{"compound": "wurtzite InAs", "space_group": "P63mc", "system": "-3% biaxial strain in the (0001) plane", "method": "revPBE", "remark": "without LO-TO splitting", "highest zone-center phonon frequency [cm-1]": 212, "observed": "InAs (P63mc): highest zone-centre phonon 217.2 cm⁻¹ (nanostructure, 78 K, Raman scattering)"}